{"compound": "SnSiGe2", "space_group": "R3m", "system": "(11-20) surface, 4.2 Å film, hydrogen-capped", "method": "DFT-PBE", "ionization potential [eV]": 5.01}
{"compound": "W₂Te₃Se", "space_group": "P3m1", "method": "DFT (LDA)", "volume per atom [A^3/atom]": 23.2}
{"compound": "θ-TaN", "space_group": "P-6m2", "system": "neutral V_Ta center, 36-atom cell, Ta-rich", "method": "DFT-PBEsol", "defect formation energy [eV]": 3.81}
{"compound": "Cs2PtC2", "space_group": "P-3m1", "method": "DFT-PBEsol", "computed bandgap [eV]": 1.13}
{"compound": "lithium niobate-type FeTiO₃", "system": "Ge_Fe center, 1 in 8", "method": "DFT-PBE", "net μ_spin per cell [μB]": 4.006, "largest atomic spin magnetic moment [μB]": 3.333}
{"compound": "MoN", "space_group": "I4/mmm", "system": "(101) surface, 5.5 Å film", "method": "DFT-PBE", "computed bandgap [eV]": 0.00, "measured": "bulk MoN (P63mc): band gap = 0 eV (a metal, no gap)"}
{"compound": "Bi3Te2Se", "space_group": "P3m1", "system": "neutral Bi vacancy (site 3 of 6), 36-atom cell", "method": "PBE+D3(BJ)", "average nearest-neighbor outward relaxation at the defect site [angstrom]": -0.096, "maximum host-atom displacement [angstrom]": 0.233}
{"compound": "Y6TaNbO14", "space_group": "C2/m", "method": "SCAN", "remark": "doubtful: it includes the strain energy of another functional's geometry", "formation enthalpy [eV/atom]": -3.73}
{"compound": "RhCu₃", "space_group": "Pm-3m", "method": "DFT-PBEsol", "calculated density [g/cc]": 10.15, "⟨dNN⟩ [angstrom]": 2.570, "lattice parameter a [angstrom]": 3.634, "mean bond length at the Rh site for 12-fold coordination [angstrom]": 2.570, "mean bond length at the Cu site for 12-fold coordination [angstrom]": 2.570}
{"compound": "SnTi₃S₈", "space_group": "P-3m1", "method": "PBE+D3(BJ)", "lattice parameter a [angstrom]": 6.942, "cell parameter along the c axis [angstrom]": 5.544, "calculated density [g/cc]": 3.723, "⟨dNN⟩ [angstrom]": 2.441, "mean layer spacing [angstrom]": 5.544}
{"compound": "FeKSe₂", "space_group": "C2/c", "system": "(0 0 1)-oriented surface, 10.4 Å film", "method": "DFT (LDA)", "remark": "not the ground state", "vacuum work function [eV]": 4.60}
{"compound": "Mg2Zn2SnSiO8", "space_group": "Imm2", "method": "AM05", "volume per atom [A^3/atom]": 10.7}
{"compound": "FeGa₇Se₈", "space_group": "Cm", "system": "far pair", "method": "PBE+D3(BJ)", "closest separation of the Fe atom pair [angstrom]": 4.863}
{"compound": "WNbO4", "space_group": "Cmmm", "method": "optB88-vdW", "remark": "doubtful: it includes the strain energy of another functional's geometry", "formation enthalpy [eV/atom]": -2.39}
{"compound": "AlGaAs₂", "system": "slab model of the (11-20) surface, about 8 Å thick ({110} on the underlying cubic axes), with Sb for the outermost As", "method": "DFT-PBEsol", "ionization potential [eV]": 4.58}
{"compound": "Cd2SnO4", "space_group": "Pbam", "system": "(010) surface, 10.0 Å film", "method": "HSE06@PBE", "computed bandgap [eV]": 2.02}
{"compound": "beta-TiCl₃", "system": "neutral V_Ti center, 24-atom cell", "method": "r²SCAN+rVV10", "largest atomic spin magnetic moment [μB]": 0.051}
{"compound": "TaTiSi₄", "space_group": "C2/m", "system": "(1 1 0)-oriented surface, 10.3 Å film", "method": "WC", "DOS within ~0.2 eV of EF [states/eV per atom]": 0.461}
{"compound": "ZrTiSe4", "space_group": "P2/m", "system": "sheet, 3 layers", "method": "vdW-DF-cx", "vacuum work function [eV]": 5.51}
{"compound": "Ti₂FeMnO₆", "space_group": "R3", "method": "DFT-PBEsol", "remark": "not the ground state", "lattice parameter a [angstrom]": 5.068, "cell parameter along the c axis [angstrom]": 13.88}
{"compound": "α-PbO", "space_group": "P4/nmm", "system": "nanosheet, 3 layers", "method": "DFT (LDA)", "remark": "doubtful", "harmonic average of the effective mass of holes over crystal directions [m_e]": 4.554}
{"compound": "Zr4CN3", "space_group": "R-3m", "system": "Hf substituting for Zr (next to 3 C and 3 N), 1 in 16", "method": "r²SCAN+rVV10", "DOS within ~0.4 eV of EF [states/eV per atom]": 0.261}
{"compound": "Ag₂Au", "space_group": "Cm", "system": "neutral V_Ag center (site 2 of 8), 36-atom cell", "method": "r²SCAN+D3(BJ)", "remark": "doubtful", "DOS within ~0.4 eV of EF [states/eV per atom]": 0.239}
{"compound": "TiAgSc₂N₄", "space_group": "P-6m2", "system": "C_N center (5-fold site), 6.25% C", "method": "DFT-PBEsol", "remark": "doubtful", "DOS within ~0.4 eV of EF [states/eV per atom]": 0.252}